First-principles data

compound	symmetry	system	experimental value	method	remark	result
orthorhombic MgInNO	Pmc2$_1$, No. 26	-	-	MACE-MPA-0 (machine-learned potential)	-	V/N 14.5 Å3/atom
orthorhombic Ag$_2$AsS$_3$	Imm2, No. 44	-	-	GGA-PBEsol	doubtful: the average over energy may be far from the value at the Fermi level itself, and can even change the other way	DOS near E$_F$ (about ±0.2 eV) 0.457 states/eV per atom
trigonal HfTi$_2$Zn$_3$	P$\bar{3}$m1, No. 164	-	-	PET-OMat-S (machine-learned potential)	-	wavenumber of the lowest-lying optical phonon at the Brillouin zone centre (negative if imaginary) 101.7 cm-1
rhombohedral SbScO$_3$	R3m, No. 160	-	-	GGA-PBEsol	-	V/N 14.5 Å3/atom
ScO	P63/mmc	-	-	HSE	-	DOS near E$_F$ (about ±0.2 eV) 0.253 states/eV per atom
tetragonal HfZrLiZn	P4mm, No. 99	-	-	r2SCAN+SOC	-	V/N 18.1 Å3/atom
A15 Cr$_3$Pt	-	-	-	HSEsol	-	theoretical band gap E$_g$ 0.00 eV
rhombohedral CsAg$_2$RhF$_6$	R$\bar{3}$, No. 148	-	-	r²SCAN	-	V/N 17.7 Å3/atom
2H-WSe$_2$	-	4.5 GPa	WSe2 (P63/mmc) at ambient pressure: volume = 20.15 Å³/atom (diffraction)	rev-vdW-DF2	-	V/N 19.1 Å3/atom
β-HgS	F-43m	-	volume = 25.05 Å³/atom (diffraction)	GGA-PBEsol	-	V/N 25.5 Å3/atom
tetragonal Nb$_4$CuAl	I422, No. 97	-	-	SCAN+rVV10	-	DOS near E$_F$ (about ±0.2 eV) 0.819 states/eV per atom
orthorhombic LaGeN$_2$F	Cmcm, No. 63	-2.4% [100] uniaxial strain	-	PET-OMat-S (machine-learned potential)	without LO-TO splitting	highest phonon wavenumber at q = 0 (without LO–TO splitting) 927 cm-1
LuRh3B2	P6/mmm	-	-	WC	-	DOS near E$_F$ (about ±0.2 eV) 0.379 states/eV per atom
Rb2KTcO4	I-4	-	-	r²SCAN	-	electron effective mass m* 1.75 m_0
trigonal Ti$_3$SeS$_5$	P31m, No. 157	-	-	r2SCAN+D3(BJ)	-	highest Γ-point phonon frequency of the simulation cell 373.4 cm-1; E$_{mix}$ (ref. TiSe$_2$ and TiS$_2$, both P$\bar{3}$m1) 0.859 meV/atom
tetragonal PtAgCu$_6$	P4/mmm, No. 123	-	-	GGA-PBEsol	-	electrical resistivity at 300 K 3.0 μΩ-cm
MgZnSn	P63mc	-	-	r²SCAN	-	electrical resistivity at 300 K 29.0 μΩ-cm
CdPd2Cu	Fm-3m	-	-	GGA-PBEsol	without LO-TO splitting	highest phonon wavenumber at q = 0 (without LO–TO splitting) 201 cm-1
rhombohedral CsRbHCl	R3m, No. 160	-	-	r2SCAN+D3(BJ)-ATM	-	static ε$_r$ 6.2
rhombohedral BaMgAu$_2$	R$\bar{3}$m, No. 166	-	-	GGA-PBEsol	-	V/N 26.0 Å3/atom
tetragonal Cs$_2$Ba$_2$BiSb	P$\bar{4}$m2, No. 115	-	-	HSE	-	wavenumber of the lowest-lying optical phonon at the Brillouin zone centre (negative if imaginary) 19.12 cm-1
Ag5In	P-62m	-	-	PET-OMAD-S (machine-learned potential)	-	V/N 17.3 Å3/atom
HfOs4Pt	F-43m	-	-	r²SCAN	-	theoretical density 19.62 g cm⁻³; average distance from each atom to its closest neighbor 2.703 Å; cell length a 7.268 Å; Os-site bond length averaged over the 6 nearest neighbours 2.570 Å
rhombohedral La$_2$Rh$_3$Ge	R$\bar{3}$m, No. 166	(0001) biaxial strain, ε = -3%	-	HSE	-	DOS near E$_F$ (about ±0.2 eV) 0.421 states/eV per atom; E(ε) − E(0) 21.58 meV/atom; mean in-plane stress σ$_∥$ (positive = tensile) -6.566 GPa